Computed values

| formula | symmetry | system | method | remark | calculated bandgap energy [eV] | experiment |
|---|---|---|---|---|---|---|
| ordered AcLa2O4I0.5Br0.5 | I4/mmm | - | DD-r2SCANH | - | 4.9 | - |
| CaAg2S2 | P-3m1 | - | N12-SX | - | 1.9 | - |
| CrWV3 | C2/m | - | SG4 | - | 0.0 | - |
| AlTi5Sb2 | I4/mcm | (101) surface, 6.9 Å thick layer | HISS | - | 0.0 | - |
| Cu4PdSc | F-43m | - | hybrid DFT (HSE06) | - | 0.0 | - |
| Al2Ni | C2/m | (100) surface, 6.4 Å thick layer | DFT (r2SCAN) | - | 0.0 | - |
| SnZnS3 | R-3 | - | HSE06+D3 | - | 2.3 | - |
| Ru2LaGeN | Cmcm | (100) surface, 5.9 Å thick layer | r2SCAN+SOC | - | 0.0 | - |
| Hg2CuTi-type CoMn2Ge | - | (110) surface, 6.0 Å thick layer | DFT (r2SCAN) | - | 0.0 | - |
| BiSnSe3 | P21/m | (010) surface, 8.1 Å thick layer | DFT (PBEsol) | - | 0.6 | - |
| NiCo2Fe2 | R3m | (11-20) surface, 6.2 Å thick layer | HSE12s | - | 0.0 | - |
| ordered Cu2ZnSn0.5Ge0.5Se4 | Amm2 | - | HSE12 | - | 1.0 | - |
| ZnRuSc4 | P4/mmm | (101) surface, 12.4 Å thick layer | OFR2 | - | 0.0 | - |
| Pt2Co5 | C2/m | - | DFT (r2SCAN) | - | 0.0 | - |
| MgVN2 | R-3m | (10-10) surface, 6.7 Å film | r2SCAN+D3(BJ)-ATM | doubtful: the gap is so narrow that the bands may be crossed or inverted | 0.1 | - |
| SnZr2 | P4/nmm | (100) surface, 10.2 Å thick layer | hybrid DFT (HSE06) | - | 0.0 | - |
| Cu4Ni4Pd | I4/mmm | (001) surface, 7.1 Å thick layer | hybrid DFT (HSE06) | - | 0.0 | - |
| In5AgMg4 | - | (110) thin film, thickness: approx. 9 Å | HISS | - | 0.0 | - |
| HfSc2Mg | P4/mmm | (110) surface, 11.3 Å thick layer | DFT (PBEsol) | - | 0.0 | - |
| ordered Ga0.2Sc0.4Al0.4N | C2/m | - | DFT (r2SCAN) | - | 1.6 | - |
| Sn4Ir4In2Ca | - | (001) thin film, around 14 Å in thickness, indices relative to the ordered structure's axes, outermost Sn exchanged for Si | DFT (r2SCAN) | - | 0.0 | - |
| RaI4 | P-1 | (100) surface, 17.4 Å thick layer | DFT (PBEsol) | - | 1.6 | - |
| Ni3RhRu4 | Imm2 | - | hybrid DFT (HSE06) | - | 0.0 | - |
| Mg4Au3Cu | R-3m | - | BEEF-vdW | - | 0.0 | - |
| Pd3W | I4/mmm | (100) surface, 7.7 Å thick layer | hybrid DFT (HSE06) | - | 0.0 | - |
| MnP-type rhodium monoarsenide | - | (100) surface, 11.2 Å thick layer | hybrid DFT (HSE06) | - | 0.0 | bulk RhAs (B31, Pnma): band gap = 0 eV (a metal, no gap) |
| Ni3PdCo | R3m | (11-20) surface, 3.8 Å thick layer | DFT (r2SCAN) | - | 0.0 | - |
| ordered Mg0.4Cd0.6Te | Imm2 | (100) surface, 6.9 Å thick layer | TM | - | 2.1 | Mg0.4Cd0.6Te (alloy, F-43m): band gap = 2.35 eV (film, 5 K) |
| Zr3SSe5 | P31m | - | HSE06+D3 | - | 1.1 | - |
| BaSe2S | P-421m | (100) surface, 7.1 Å thick layer | hybrid DFT (HSE06) | - | 2.3 | - |
| Al2Ag3NaB2S8 | C2 | - | DFT (PBEsol) | - | 2.1 | - |
| SnGe3RuP4 | P1 | - | hybrid DFT (HSE06) | - | 1.7 | - |